rock-salt NaF (Fm-3m) by r2SCAN+rVV10 => highest zone-centre vibration of the computed cell 307.5 cm⁻¹
PdSeS (Pca21), (100) surface, 8.5 Å film by DFT-PBE => ionization potential 5.10 eV
NbO7Y3 (Cmcm) by DFT (LDA) => volume 12.3 Å³ per atom
CoNiSi4 (R-3m) by vdW-DF-C09 => density of states within about 0.2 eV of the Fermi level 0.181 states/eV per atom
In (Im-3m), (001) surface, 7.4 Å film by DFT-PBEsol => surface energy 0.47 J/m² [measured: In (I4/mmm): mean surface energy = 0.674 J/m² (high temperature, near melting point)]
PtSe3TeTi (Cm), 2D form, 4 ML by PBE+D3(BJ) => density of states within about 0.2 eV of the Fermi level 0.262 states/eV per atom
La2ScInO6 (P21/c), (010) surface, 8.8 Å film by r2SCAN+rVV10 => calculated smallest direct gap 3.276 eV
C2GeO8Si (P1) by DFT-PBE (remark: doubtful: it includes the strain energy of another functional's geometry) => energy of mixing from SiCO4 and GeCO4 in the P1 structure 10.41 meV/atom
TaNbAsP (Imm2), (010) surface, 8.5 Å film by DFT-r2SCAN (remark: doubtful: it includes the strain energy of another functional's geometry) => surface energy 2.68 J/m²
GeO4Si (P21/c), (010) facet, 6.5 Å thick layer by HSE06@PBE => calculated band gap 4.85 eV
ClHfN (Pmmn) by DFT-PBE (remark: doubtful: it includes the strain energy of another functional's geometry) => energy of formation -1.87 eV per atom
CSi3 (R-3m), C-site B, 1/8 substitution by GFN1-xTB (tight binding) => density of states within about 0.4 eV of the Fermi level 0.131 states/eV per atom
AlGaInP3 (Imm2) by DFT-PBEsol => calculated smallest direct gap 1.298 eV
O2Sn, (001) slab, ca. 8 Å thick, outermost oxygen exchanged for selenium by DFT-PBEsol => calculated band gap 0.63 eV
τ-B6Ni23 by DFT-PBE => lattice constant a 10.44 Å [measured: a = 10.761 Å (diffraction)]
ScAl3C3 (P63/mmc), Si substituting for Al (4-fold site), 1 in 18 by optB88-vdW (remark: doubtful: it includes the strain energy of another functional's geometry) => substitution energy 0.83 eV
rhombohedral AlBiO3 by PET-OMat-S (machine-learned potential) => shear modulus (Hill average) 68.44 GPa, Young's modulus (Hill average) 173.9 GPa, elastic constant C11 286.1 GPa, elastic constant C12 110.6 GPa, elastic constant C13 40.49 GPa, elastic constant C33 212.7 GPa
Cl2CsRb (P-3m1) by DFT-PBE (remark: doubtful: it includes the strain energy of another functional's geometry) => energy of formation -1.95 eV per atom
Ge2Ta (P6222), (0001) facet, 4.5 Å thick layer by DFT-PBE => work function 4.33 eV
Ge3O8Si (Immm), neutral vacancy on the O sublattice (site 3 of 3), relative to the pure elements, supercell of 36 atoms by SCAN (remark: doubtful: it includes the strain energy of another functional's geometry) => defect formation energy 5.07 eV
Ta2VC3 (Immm) by optB88-vdW (remark: doubtful: it includes the strain energy of another functional's geometry) => energy of formation -0.60 eV per atom
Sn3GeS5Se3, sheet by revPBE (remark: doubtful: it includes the strain energy of another functional's geometry) => energy of mixing from Sn4S5Se3 and Ge4S5Se3 as such sheets 9.803 meV/atom
CdI2-type PtSe2, 2D form, 2 ML by DFT-PBEsol => ionization potential 4.84 eV
Sb2Te3 (Pnma), sheet, 2 layers by PBEsol+D3 => electron affinity 3.94 eV